{"compound": "SnGeRhVTe6", "system": "ultrathin sheet", "method": "PBEsol+U", "maximum spin magnetic moment on a single atom [μ_B]": 2.125}
{"compound": "InBSb2", "space_group": "P-4m2, no. 115", "system": "(100) plane strained biaxially by +3%, remaining dimensions unchanged", "method": "DFT-PBEsol", "electronic density of states near the Fermi level (within about 0.2 eV) [states/eV per atom]": 0.188, "average v_F [10⁵ m/s]": 4.635, "ΔE vs. the undeformed cell [meV/atom]": 18.78, "average in-plane stress (tensile positive) [GPa]": 3.696}
{"compound": "GaAl2N3", "space_group": "Immm, no. 71", "system": "uniaxial [100] strain of +1.6%", "method": "DFT-PBEsol", "remark": "doubtful", "hole conductivity effective mass (directional harmonic mean) [mₑ]": 0.742}
{"compound": "HfO2", "space_group": "P42/nmc", "system": "+1.5% biaxial strain in the (110) plane", "lab value": "unstrained HfO2 (phase not stated): smallest direct gap = 5.9 eV", "method": "HSE06@PBE", "calculated lowest direct bandgap [eV]": 6.489}
{"compound": "MgPdZn", "space_group": "Imma, no. 74", "method": "DFT-PBEsol", "mass density [g cm⁻³]": 6.813, "⟨d_NN⟩ [Å]": 2.654, "a-axis length [Å]": 4.963, "lattice parameter b [Å]": 5.480, "c-axis lattice parameter [Å]": 7.031, "average distance from the Pd site to its 12 nearest neighbors [Å]": 2.789}
{"compound": "α-ThSi2-type CaSi2", "system": "using the LaSi2 cell parameters", "method": "DFT-PBEsol", "ρ_0λ along c [10⁻¹⁶ Ω m²]": 31.30}
{"compound": "YMnAl3", "space_group": "Pnma, no. 62", "method": "DFT-PBE", "net spin moment [Bohr magnetons per atom]": 0.38}
{"compound": "B11 TiCu", "lab value": "formation enthalpy = -22.25 kJ/mol (calorimetry)", "method": "DFT-PBEsol", "remark": "doubtful: it includes the strain energy of another functional's geometry", "E_form [eV/atom]": -0.13}
{"compound": "In2STe2", "space_group": "R3m, no. 160", "method": "PBE+D3(BJ)", "atomic volume [Å3/atom]": 27.1}
{"compound": "Th2Pd", "space_group": "I4/mcm, no. 140", "lab value": "volume = 26.55 Å³/atom (diffraction)", "method": "MACE-MPA-0 (machine-learned potential)", "atomic volume [Å3/atom]": 26.5}
{"compound": "ordered W0.25Mo0.75S0.75Te1.25", "space_group": "Pm, no. 6", "method": "vdW-DF", "electron band mass [mₑ]": 0.74}
{"compound": "ordered Mg0.2Zn0.8O", "space_group": "C2/m, no. 12", "system": "uniaxial [001] strain of +0.75%", "method": "r2SCAN+D4", "remark": "doubtful", "hole conductivity effective mass (directional harmonic mean) [mₑ]": 0.891}
{"compound": "ordered InSb0.6As0.4", "space_group": "I-4m2, no. 119", "system": "(001) in-plane biaxial strain of -2.25%", "method": "DFT-PBE", "a-axis length [Å]": 4.481, "c-axis lattice parameter [Å]": 32.83, "mass density [g cm⁻³]": 5.487, "⟨d_NN⟩ [Å]": 2.754, "shortest Sb nearest-neighbour distance [Å]": 2.828, "longest Sb–X distance (X = first-shell neighbor) [Å]": 2.830}
{"compound": "NaBaTiBiO6", "space_group": "F-43m", "method": "MACE-MPA-0 (machine-learned potential)", "longitudinal wave speed c_L in a polycrystal [km s⁻¹]": 6.062, "shear sound speed (polycrystalline) [km s⁻¹]": 3.476, "elastic Debye temperature θ_D [K]": 478.4}
{"compound": "ordered TiTa0.5Nb0.5N2", "space_group": "R3m, no. 160", "system": "(0001) in-plane biaxial strain of +1.6%", "method": "PET-OMAD-S (machine-learned potential)", "ΔE vs. the undeformed cell [meV/atom]": 5.276, "average in-plane stress (tensile positive) [GPa]": 5.203}
{"compound": "CaGaAl2As", "space_group": "P3m1", "system": "-3% uniaxial strain along [0001]", "method": "DFT-PBE", "electronic density of states near the Fermi level (within about 0.2 eV) [states/eV per atom]": 0.240, "ΔE vs. the undeformed cell [meV/atom]": 4.640, "uniaxial stress σ (positive in tension) [GPa]": -2.089}
{"compound": "Ba2SrTi3O9", "space_group": "Pm, no. 6", "method": "r2SCAN+rVV10", "remark": "doubtful", "hole conductivity effective mass (directional harmonic mean) [mₑ]": 1.280}
{"compound": "Hf2NbCN2", "space_group": "Immm, no. 71", "method": "PET-MAD-S 1.6 (machine-learned potential)", "remark": "without LO-TO splitting", "highest-frequency Γ mode without LO–TO splitting [cm⁻¹]": 639}
{"compound": "ZrCl4", "space_group": "P2/c, no. 13", "method": "PBE+D3(BJ)", "calculated energy band gap [eV]": 3.56}
{"compound": "GeSi6C", "space_group": "Pm, no. 6", "method": "DFT (r2SCAN)", "electronic density of states near the Fermi level (within about 0.2 eV) [states/eV per atom]": 0.065}
{"compound": "Mo2Ta2CN3", "space_group": "P3m1, no. 156", "method": "MACE-MPA-0 (machine-learned potential)", "lowest Γ-point phonon frequency excluding acoustic modes (imaginary reported as negative) [cm⁻¹]": 57.55}
{"compound": "ordered Hf0.8Zr0.2C", "space_group": "R-3m, no. 166", "system": "(0001) in-plane biaxial strain of -0.75%", "method": "DFT-PBEsol", "a-axis length [Å]": 3.241, "c-axis lattice parameter [Å]": 40.17, "mass density [g cm⁻³]": 11.79, "⟨d_NN⟩ [Å]": 2.298, "shortest Hf nearest-neighbour distance [Å]": 2.294, "longest Hf–X distance (X = first-shell neighbor) [Å]": 2.298}
{"compound": "MoReS4", "system": "ultrathin sheet, strained -1.6% along both in-plane axes", "method": "DFT (LDA)", "electronic density of states near the Fermi level (within about 0.2 eV) [states/eV per atom]": 0.452, "ΔE vs. the undeformed cell [meV/atom]": 5.820, "mean in-plane stress (σ_xx + σ_yy)/2 (negative in compression) [N/m]": -2.226}
{"compound": "rocksalt LaS", "space_group": "Fm-3m, no. 225", "system": "(001) in-plane biaxial strain of -1%", "method": "DFT-PBE", "remark": "without LO-TO splitting", "highest-frequency Γ mode without LO–TO splitting [cm⁻¹]": 266}